SnPb2S3 (tin lead sulfide) (space group No. 139), +1.5% uniaxial deformation along [001]
functional: PET-OMAD-S (machine-learned potential)
energy relative to the unstrained cell: 2.213 meV/atom
uniaxial stress, positive in tension: 1.843 GPa

CsSnI2Br perovskite (space group No. 123)
functional: DFT (r2SCAN)
electron effective mass: 0.09 electron masses

PbSi2N4 (space group I-42d)
functional: DFT (PBE)
volume: 12.1 Å³ per atom

Nb-Co-Mo compound NbCo2Mo (space group No. 99)
functional: DFT (PBEsol)
volume: 13.3 Å³ per atom

BaScInSi2 (barium scandium indium silicide) (space group No. 65)
functional: DFT (PBE)
density of states within about 0.2 eV of the Fermi level: 0.506 states/eV per atom

ordered AlSb0.25As0.75 (space group No. 38)
functional: SevenNet-l3i5 (machine-learned potential)
remark: without LO-TO splitting
highest zone-center phonon: 346 cm⁻¹

MgZnGe2O6 (space group R3), -0.8% uniaxial strain along [0001]
functional: DFT (PBEsol)
lattice constant a: 4.984 Å
lattice constant c: 13.72 Å
density: 5.584 g/cm³
mean distance to the nearest neighbour: 1.908 Å
shortest distance from Zn to its first shell of neighbours: 1.988 Å
longest distance from Zn to its first shell of neighbours: 1.988 Å

Sb2Se2Te (space group R-3m)
functional: r2SCAN+rVV10
lowest optical phonon at the zone centre (negative if imaginary): 51.97 cm⁻¹

InGa2Sb2As (space group Cm)
functional: DFT (r2SCAN)
density: 5.527 g/cm³
mean distance to the nearest neighbour: 2.569 Å
lattice constant a: 14.35 Å
lattice constant b: 4.319 Å
lattice constant c: 6.126 Å
β of the conventional cell: 115.0 °

Cd3SSeTe (space group No. 156), (11-20) biaxial strain, ε = -3%
functional: DFT (PBEsol)
lattice constant a: 4.275 Å
lattice constant c: 10.34 Å
density: 5.671 g/cm³
mean distance to the nearest neighbour: 2.582 Å
shortest distance from Se to its first shell of neighbours: 2.593 Å
longest distance from Se to its first shell of neighbours: 2.633 Å

ReAg2Cl6 (rhenium silver chloride) (space group No. 148)
functional: r2SCAN+rVV10
remark: not the ground state
lowest optical phonon at the zone centre (negative if imaginary): 17.47 cm⁻¹

Cd6TeS2Se3 (space group No. 5)
functional: DFT (PBE)
hole mass (harmonic mean over directions): 0.171 m_e

PbSi2CGe2 (space group No. 44)
functional: SCAN
density of states within about 0.2 eV of the Fermi level: 0.020 states/eV per atom

ZnSnN2 (space group P-6m2)
functional: DFT (PBEsol)
volume: 12.8 Å³ per atom

Al-Cu compound AlCu (space group No. 123), (001) biaxial strain, ε = +2.25%
functional: DFT (r2SCAN)
remark: doubtful
energy relative to the unstrained cell: 4.879 meV/atom

tetragonal thallium monosulfide (space group No. 140), external pressure of 8 GPa
functional: DFT (r2SCAN)
lattice constant a: 7.338 Å
lattice constant c: 6.663 Å
density: 8.756 g/cm³
mean distance to the nearest neighbour: 2.692 Å
shortest distance from Tl to its first shell of neighbours: 2.537 Å
longest distance from Tl to its first shell of neighbours: 3.331 Å
observed: TlS (I4/mcm) at ambient pressure: a = 7.77, c = 6.79 Å; TlS (tetragonal, I4/mcm) at ambient pressure: density 7.61 g/cm³

gallium(II) sulfide, 2D form
functional: PBE+D3
electron effective mass: 0.33 electron masses

ZnTe (space group P63mc), at 2 GPa
functional: PET-MAD-S 1.6+D3(BJ) (machine-learned potential)
volume: 27.0 Å³ per atom
observed: ZnTe (F-43m) at ambient pressure: volume 28.08 Å³/atom (diffraction)

GeSiO4 (space group P63), at 12 GPa
functional: PET-OMat-S (machine-learned potential)
volume: 14.1 Å³ per atom

silicon carbide (space group No. 187)
functional: PET-MAD-S 1.6 (machine-learned potential)
volume: 8.7 Å³ per atom
observed: SiC (R3m): volume 10.36 Å³/atom (diffraction)

γ-Si3N4 (space group Fd-3m), at 1.5 GPa
functional: DFT (PBEsol)
static dielectric constant: 12.4
observed: Si3N4 (amorphous) at ambient pressure: static permittivity 7 (low-frequency)

ordered Sn0.25Si0.25Ge0.5 (space group No. 122), (001) biaxial strain, ε = -3%
functional: DFT (PBEsol)
lattice constant a: 5.656 Å
lattice constant c: 11.87 Å
density: 5.110 g/cm³
mean distance to the nearest neighbour: 2.441 Å
shortest distance from Si to its first shell of neighbours: 2.388 Å
longest distance from Si to its first shell of neighbours: 2.388 Å

ordered Sn1.5Si0.5C (space group No. 156), cell parameters taken from Ge3SiC2
functional: r2SCAN+rVV10
mean distance to the nearest neighbour: 2.046 Å
mean distance from the Sn site to its first shell of neighbours: 2.340 Å

Ge2SiC (space group No. 115), +2% biaxial strain in (100), no Poisson relaxation
functional: LAK
density of states within about 0.2 eV of the Fermi level: 0.024 states/eV per atom
energy relative to the unstrained cell: 11.25 meV/atom
mean in-plane stress, positive in tension: 4.885 GPa